DFT results

## cubic Au (111) [Fm3̄m, cubic], 9.4-Å-thick slab
MS2 results
work function: 5.23 eV
experiment: work function 5.555 eV (fcc, (111) face, laser ARPES)

## orthorhombic IrPt (010) [Pmmn, orthorhombic], 5.8-Å-thick slab
PBEsol results
work function: 5.64 eV

## CdI2-type PtSe₂, 2D sheet, layer count 3
LDA results
work function: 4.95 eV

## orthorhombic RuNiGe₂ (010) [Pmn2₁, orthorhombic], 11.3-Å-thick slab
PBEsol results
work function: 4.44 eV

## Sr2MnO4 [I4/mmm], (001) surface, 6.3 Å film
AM05 results
remark: not the ground state; doubtful
work function: 2.73 eV

## L10 CoPt (101) [P4/mmm, tetragonal], 6.5-Å-thick slab
PBE results
work function: 5.15 eV

## FeSi-type RuSi [P213], (001) surface, 7.1 Å film
HSE06 results
remark: doubtful
work function: 4.69 eV

## monoclinic CoNiSi₂ (001) [P2₁, monoclinic], 13.3-Å-thick slab
PBEsol results
work function: 4.84 eV

## hcp Y (101̄1), 8.2-Å-thick slab
r²SCAN results
work function: 3.19 eV
experiment: Y (hcp, P63/mmc): work function 3.1 eV (polycrystal)

## petříčekite (CuSe₂), (100)-oriented surface, 5.1-Å-thick slab
r²SCAN results
work function: 5.27 eV

## orthorhombic PtNiGeSi (100) [Pmn2₁, orthorhombic], 3.5-Å-thick slab
PW91 results
work function: 4.85 eV

## cubic AuGe₂ (311) [Fm3̄m, cubic], 9.3-Å-thick slab
PBEsol results
work function: 4.51 eV